DFT-LDA predicts that WSbBr in P-6m2 has a density of states within about 0.2 eV of the Fermi level of 0.766 states/eV per atom.

r2SCAN meta-GGA predicts that Pb2SeTe in Pm (+3% biaxial strain in the (010) plane, other dimensions held) (remark: doubtful) has an energy relative to the unstrained cell of 12.64 meV/atom.

DFT (PBEsol) predicts that B2 nickel monoaluminide in #221 (at 8 GPa) has a lattice constant a of 2.823 Å, a density of 6.326 g/cm³, a mean distance to the nearest neighbour of 2.444 Å, a shortest distance from Ni to its first shell of neighbours of 2.444 Å, a longest distance from Ni to its first shell of neighbours of 2.444 Å and a change in volume of -4.138 %. In the lab, NiAl (β, cP2, Pm-3m) at ambient pressure shows a = 2.89 Å. In the lab, NiAl (Pm-3m) at ambient pressure shows a density of 5850 kg/m³.

DFT-LDA gives rhombohedral ordered ZnSe<sub>0.5</sub>Te<sub>0.5</sub> in #160 (+1.5% biaxial strain in the (0001) plane) a volume of 25.4 Å³ per atom.

rVV10 gives SrCaS2 in P4/mmm an elastic constant C13 of 20.46 GPa, an elastic constant C33 of 126.1 GPa, an elastic constant C44 of 29.01 GPa, a Poisson's ratio (Hill average) of 0.229, a longitudinal speed of sound in a polycrystal of 5.798 km/s and a transverse speed of sound in a polycrystal of 3.439 km/s.

r2SCAN meta-GGA gives Cr3Si in Pm-3n a formation energy of -0.15 eV per atom. As measured, Cr3Si (Pm-3n) has a formation enthalpy of -30 kcal/mol, or -0.325 eV/atom (298 K).

GFN1-xTB (tight binding) gives hexagonal TiS (titanium monosulfide) in #187 (-1% uniaxial strain along [0001]) a theoretical band gap of 0.00 eV.

DFT (PBE) predicts that orthorhombic SnPbZr<sub>2</sub>O<sub>6</sub> in #25 (+1.5% uniaxial strain along [010]) has a longest distance from Zr to its first shell of neighbours of 2.346 Å and a mean transverse strain of -0.551 %.

DFT (PBEsol) predicts that orthorhombic TiNb<sub>4</sub>VN<sub>6</sub> in #25 (at 4 GPa) has a density of states within about 0.4 eV of the Fermi level of 0.520 states/eV per atom.

r2SCAN+D3(BJ) predicts that orthorhombic antimony triselenide in #62 has a theoretical band gap of 1.08 eV. Experimentally, Sb2Se3 (Pnma) has a band gap of 1.2 eV (300 K).

DFT (PBEsol) predicts that tetragonal Bi<sub>2</sub>ScAlO<sub>6</sub> in #123 has a mean electron effective mass of 0.16 electron masses.

DFT (PBEsol) predicts that rhombohedral Al<sub>4</sub>NPSb<sub>2</sub> in #160 (at 0.5 GPa) has a volume of 21.5 Å³ per atom.

PET-OMAD-S (machine-learned potential) gives willemite-II silicon nitride an energy relative to the Fd-3m structure of 7.05 meV/atom.

vdW-DF-cx gives rhombohedral CoNiSi<sub>4</sub> in #166 (-1.6% uniaxial strain along [0001]) a density of states within about 0.4 eV of the Fermi level of 0.216 states/eV per atom.

DFT (PBEsol) gives cubic BaSrZrNbO<sub>6</sub> in #216 (+1.6% biaxial strain in the (110) plane, other dimensions held) a mean distance to the nearest neighbour of 2.211 Å, a shortest distance from Sr to its first shell of neighbours of 2.897 Å and a longest distance from Sr to its first shell of neighbours of 2.958 Å.

DFT (PBEsol) gives rhombohedral IrCo in #166 (-2.4% biaxial strain in the (11-20) plane) a strain normal to the (11-20) plane of 1.510 %.

DFT (PBE) predicts that orthorhombic Co<sub>2</sub>NiSi<sub>6</sub> in #65 has a density of 4.893 g/cm³, a mean distance to the nearest neighbour of 2.323 Å, a lattice constant a of 5.385 Å, a lattice constant b of 16.17 Å and a lattice constant c of 5.378 Å.

MACE-MPA-0 (machine-learned potential) predicts that HfTa2C3 in I4/mmm (+1.6% uniaxial strain along [100], other dimensions held) has an energy relative to the unstrained cell of 5.754 meV/atom and a uniaxial stress, positive in tension of 9.851 GPa.

DFT (PBEsol) predicts that MgZn4O5 in C2/m has a static dielectric constant of 22.3.

PET-MAD-S 1.6 (machine-learned potential) gives rhombohedral ordered Ba<sub>0.5</sub>Sr<sub>0.5</sub>O in #166 a volume of 19.1 Å³ per atom.

DFT (PBE) gives CoSb2O4 in P42/mbc a density of 5.525 g/cm³, a mean distance to the nearest neighbour of 2.004 Å, a lattice constant a of 8.610 Å, a lattice constant c of 5.943 Å and a mean distance from the Co site to its 6 nearest neighbours of 2.104 Å. Experiment gives it a = 8.493, c = 5.924 Å (300 K, neutron powder diffraction).

DFT-LDA predicts that trigonal Sn<sub>2</sub>SSe<sub>2</sub>Te in #156 (remark: doubtful: it includes the strain energy of another functional's geometry) has a formation energy of -0.15 eV per atom.

SevenNet-l3i5 (machine-learned potential) predicts that rhombohedral HfZrCN in #160 (+1.5% biaxial strain in the (0001) plane) has an energy relative to the unstrained cell of 7.723 meV/atom and a mean in-plane stress, positive in tension of 6.480 GPa.

DFT (PBEsol) gives a two-dimensional (2D) nanosheet of InS (indium monosulfide) a mean distance to the nearest neighbour of 2.517 Å, a height between the outermost atoms of 5.158 Å, a lattice constant a of 3.842 Å and a mean distance from the S site to its 3 nearest neighbours of 2.517 Å.